Computed values

SnGeSeTe in Pmc2_1; HSE06@PBE; computed smallest valence-to-conduction band gap at the same k-point: 1.091 eV
Al2NP(11-20) in P3m1, 5.2 Å film; LDA; computed smallest valence-to-conduction band gap at the same k-point: 1.536 eV
indium gallium phosphide In2Ga3P5 in Cm, (010)-oriented surface, 6.0 Å film; HSE06@PBE; computed smallest valence-to-conduction band gap at the same k-point: 1.609 eV; vs measured: Ga0.6In0.4P (alloy, F-43m): optical gap 1.85 eV (continuous film 3-3.5 nm thick on GaP(111), ion-implanted and annealed, light absorption edge extrapolation)
HgZnSeTe(11-20) in P3m1, 8.6 Å film; vdW-DF-cx; computed smallest valence-to-conduction band gap at the same k-point: 1.059 eV
BAs in P3m1; PW91; computed smallest valence-to-conduction band gap at the same k-point: 0.660 eV; vs measured: BAs (zinc blende, F-43m): smallest direct gap 4.12 eV (300 K, spectroscopic ellipsometry)
zinc-blende SnGe(110), 8.8 Å film, hydrogen-capped; PBEsol; computed smallest valence-to-conduction band gap at the same k-point: 0.567 eV
tin lead sulfide SnPb2S3 in Immm, (100)-oriented surface, 8.3 Å film; HSEsol; computed smallest valence-to-conduction band gap at the same k-point: 1.641 eV
NaCl-type BaSe(001), 13.1 Å film; WC; computed smallest valence-to-conduction band gap at the same k-point: 1.867 eV; vs measured: bulk BaSe (NaCl type, Fm-3m): smallest direct gap 3.66 eV (single crystal, 2 K, direct gap at X point)
indium gallium sulfide InGaS2 in P-3m1, nanosheet, 2 layers; HSE06@PBE; computed smallest valence-to-conduction band gap at the same k-point: 2.321 eV
scandium gallium nitride ScGaN2 in R-3m, (11-20)-oriented surface, 7.7 Å film; LDA; computed smallest valence-to-conduction band gap at the same k-point: 0.817 eV
hafnium zirconium oxide HfZrO4 in P2_1; PBEsol; computed smallest valence-to-conduction band gap at the same k-point: 4.194 eV
LaSi2NbO8(100) in I-4m2, 3.4 Å film; optB88-vdW; computed smallest valence-to-conduction band gap at the same k-point: 1.167 eV
scandium indium nitride Sc5InN6 in C2/m, (100)-oriented surface, 6.8 Å film; PBE; computed smallest valence-to-conduction band gap at the same k-point: 0.819 eV
rutile MgF2 in P42/mnm, (001) surface, 10.7 Å film; HSE06+D3(BJ); computed smallest valence-to-conduction band gap at the same k-point: 8.053 eV; vs measured: bulk MgF2 (P42/mnm): band gap 12.4 eV (reflectance)
Al2PAs in R3m, (11-20) surface, 9.9 Å film; HSE06@PBE; computed smallest valence-to-conduction band gap at the same k-point: 1.959 eV
ZrSnS4 in P2/m; HSE06; computed smallest valence-to-conduction band gap at the same k-point: 1.306 eV